DFT results

Cu₂InScO₄ (No. 164) | PBE+U+D3(BJ) | C33 332.9 GPa | C44 12.72 GPa | ν_VRH 0.370 | longitudinal wave speed cL in a polycrystal 5.714 km/s | aggregate shear-wave velocity VS 2.595 km/s | Debye temperature derived from elastic moduli 366.6 K
SnSSe (Cc), +0.8% uniaxial strain along [010] | r2SCAN meta-GGA | atomic volume 30.9 Å3/atom
ZnN₂H₄Se (No. 4) | PET-OMAD-S (machine-learned potential) | lowest ω_opt(Γ) (< 0 if imaginary) 57.39 cm⁻¹
fluorite CdF2 (Fm-3m), on the lattice of CaF2 | HSE06@PBE | calculated Eg 5.05 eV; vs experimental value: unstrained CdF2 (Fm-3m): band gap = 7.8 eV (an indirect gap, at an unstated temperature)
InSbSTe2 (Pm) | MACE-MPA-0 (machine-learned potential) | formation enthalpy -0.26 eV atom⁻¹
delta1-molybdenum mononitride, +1.5% (0001) biaxial strain | DFT (PBEsol) | lowest ω_opt(Γ) (< 0 if imaginary) 480.0 cm⁻¹
TaW₃S₈ (No. 8), +2% biaxial strain parallel to (100), zero out-of-plane strain | GFN1-xTB (tight binding) | density of electronic states g(E) within roughly 0.4 eV on either side of the Fermi level 0.348 states/eV per atom | strain energy per atom 9.278 meV per atom | half-trace of the in-plane stress tensor (compression negative) 4.204 GPa
ordered Mg₀.₅Zn₀.₅SiAs₂ (No. 82), ε_[110] = -2.4%, uniaxial | DFT (PBEsol) | reciprocal of the direction-averaged inverse hole effective mass 0.219 m0 | strain energy per atom 3.691 meV per atom | longitudinal stress in uniaxial tension (+) or compression (−) -2.195 GPa